Calculated properties

* lead magnesium oxide (PbMg<sub>39</sub>O<sub>40</sub>) (C2/m, #12): r²SCAN mean atomic volume 9.5 Å^3/atom
* nickel iridium germanide (NiIrGe<sub>2</sub>) (P2<sub>1</sub>/c, #14): r²SCAN incompressibility 177 GPa
* sodium iron antimonide (NaFe<sub>12</sub>Sb<sub>6</sub>) (P-31m, #162): r²SCAN shear elastic modulus 27 GPa, Young's modulus (Y) 71 GPa
* mercury iridium selenide (HgIr<sub>2</sub>Se<sub>4</sub>) (P2/m, #10): r²SCAN magnetic moment per atom 0.00 μ_B/atom
* KMo35Sb14P28 (P-6): r2SCAN+rVV10 theoretical density 6.86 g/cm3, decomposition energy (negative if stable) 54 meV/atom, E<sub>coh</sub> per atom 4.97 eV atom⁻¹, DOS(E<sub>F</sub>) 0.43 per eV per atom
* RbSiTe2 (Fmm2): r²SCAN shear elastic modulus 6 GPa, Young's modulus (Y) 14 GPa
* calcium vanadium oxide (Ca<sub>5</sub>V<sub>3</sub>O<sub>13</sub>) (P-1, #2): r2SCAN+U theoretical density 3.32 g/cm3, decomposition energy (negative if stable) -12 meV/atom
* strontium bismuth oxide (Sr<sub>7</sub>Bi<sub>2</sub>O<sub>12</sub>) (R32, #155), (01-12) face, slab: large: the study of adsorption in HSE06+D4 (starting from r2SCAN's structures) adsorption energy of hydrogen from HSE06 with the D4 dispersion correction -1.83 eV
* lanthanum nickel aluminum sulfide (La<sub>3</sub>NiAlS<sub>7</sub>) (P6<sub>3</sub>, #173), (10-10) face: PET-MAD adsorption energy of intact CH<sub>4</sub> from a machine-learned potential, with geometries optimized by the same potential -0.39 eV
* magnesium tin telluride (Mg<sub>22</sub>SnTe<sub>24</sub>) (P-42m, #111), Ag<sub>i</sub> center: r2SCAN+rVV10 effective volume of one added silver atom 13.0 Å³, ΔM<sub>tot</sub> of the cell on adding one Ag atom 0.00 Bohr magnetons
* thallium nickel cobalt sulfide (TlNiCo<sub>2</sub>S<sub>6</sub>) (P-31m, #162), (0001) face, slab: large: BEEF-vdW, on RPBE's structures (remark: relaxed again to a volume 9% larger than its try's) adsorption energy ΔE_H calculated with the BEEF-vdW functional -0.19 eV, BEEF-vdW-computed energy of adsorption for CO -0.15 eV, ΔE_H* − ΔE_CO* (BEEF-vdW) -0.03 eV
* calcium tantalum nitride (CaTa<sub>2</sub>N<sub>2</sub>) (R-3m, #166): r²SCAN shear elastic modulus 153 GPa, Young's modulus (Y) 372 GPa
* Tl<sub>2</sub>WO<sub>4</sub> (thallous tungstate) (C2, #5): r2SCAN+rVV10 theoretical density 8.26 g/cm3, decomposition energy (negative if stable) -8 meV/atom, E<sub>coh</sub> per atom 5.24 eV atom⁻¹ [experimental value: Tl2WO4 (hexagonal): density = 7.854 g/cm³]
* strontium bismuth oxide (Sr<sub>4</sub>BiO<sub>7</sub>) (P2<sub>1</sub>, #4): r2SCAN+rVV10 DOS effective mass of electrons m<sub>de</sub> 6.25 m_e, DOS effective mass m<sub>d</sub>* for holes 4.53 m_e, minimum energy separation to the next conduction band for states near the CBM 0.00 eV, m*<sub>e</sub> along the lightest axis 5.77 m_e, largest principal value of the conduction-band effective mass tensor 26.05 m_e, absolute CBM offset between spin channels 1.65 eV
* palladium boride (Pd<sub>5</sub>B<sub>2</sub>) (C2/c, #15): GGA-PBEsol mean atomic volume 12.1 Å^3/atom [experimental value: volume = 12.26 Å³/atom (diffraction)]
* SiC (carborundum) (Cmc2<sub>1</sub>, #36): r²SCAN theoretical density 3.15 g/cm3, decomposition energy (negative if stable) 64 meV/atom, E<sub>coh</sub> per atom 6.38 eV atom⁻¹ [experimental value: SiC (phase not stated): density = 3.16 g/cm³; SiC (zinc blende, F-43m): cohesive energy = 1185 kJ/mol]
* Si<sub>2</sub>ON<sub>2</sub> (disilicon dinitride oxide) (Imm2, #44), (100) face: r²SCAN IP 6.74 eV
* titanium tungsten carbide (Ti<sub>3</sub>W<sub>10</sub>C<sub>13</sub>) (R-3m, #166), (01-12) face: r²SCAN surface energy 3.46 J m⁻²
* Mg<sub>6</sub>B<sub>14</sub>O<sub>25</sub>(PO<sub>4</sub>)Cl (F23, #196): r²SCAN incompressibility 148 GPa
* V<sub>2</sub>O<sub>5</sub> (vanadia) (Pnnm, #58): r2SCAN+U theoretical density 3.31 g/cm3, decomposition energy (negative if stable) 9 meV/atom [experimental value: V2O5 (Pmmn): density = 3.36 g/cm³ (293 K)]
* Er4Co2NiSi3I (P-6m2): r²SCAN shear elastic modulus 30 GPa, Young's modulus (Y) 81 GPa
* Pb11In6SnTe12I6 (Cm): r2SCAN+rVV10 calculated bandgap energy 0.30 eV
* iron cobalt boride (Fe<sub>2</sub>CoB<sub>3</sub>) (P-1, #2), (120) face: r²SCAN vacuum work function 5.11 eV
* Ba3SiO5 (I4/mcm): r2SCAN+rVV10 theoretical density 5.84 g/cm3, decomposition energy (negative if stable) -10 meV/atom, E<sub>coh</sub> per atom 6.09 eV atom⁻¹